Computed values

According to DFT-PBEsol, Bi2O2Se (101) (I4/mmm, no. 139) (7.4 Å thick) has an electron affinity of 3.07 eV.
At the DFT-PBE level, the (11-20) surface of PbSiC2 (P63mc) (5.1 Å film) shows an electron affinity of 4.18 eV.
At the PW91 level, Li2HOI (001) (Pnma, no. 62) (9.7 Å thick) shows an electron affinity of 2.02 eV.
According to PBE+D3, Zn2STe (11-20) (P3m1, no. 156) (8.1 Å thick) has an electron affinity of 3.44 eV.
According to DFT (LDA), the (10-10) surface of wurtzite GaP (P63mc) (6.6 Å film) has an electron affinity of 4.12 eV. Experiment gives GaP (F-43m) an electron affinity of 4 eV (300 K).
At the DFT-PBEsol level, the (11-20) surface of Sc3AlN4 (R-3m) (7.8 Å film) shows an electron affinity of 3.24 eV.
At the HSE03 level, a 2D sheet of orthorhombic GeS (5 ML) shows an electron affinity of 3.48 eV. In experiments on GeS (Pnma), the electron affinity is 4.11 eV (photoemission ionisation energy minus band gap).
At the DFT-PBE level, Li3PSe4 (100) (I-42m, no. 121) (6.0 Å thick) shows an electron affinity of 3.31 eV.
According to HSE06@PBE, a sheet of BiSbI6 (R3) (2 layers) has an electron affinity of 3.70 eV.
At the DFT (LDA) level, a 2D sheet of paraguanajuatite (Bi2Se3) (layer count 1) shows an electron affinity of 5.35 eV.
At the PBE+rVV10L level, a 2D sheet of 1T-HfS2 (layer count 1) shows an electron affinity of 5.09 eV.
At the AM05 level, GaAlS3 (001) (C2/m, no. 12) (13.5 Å thick) shows an electron affinity of 4.70 eV.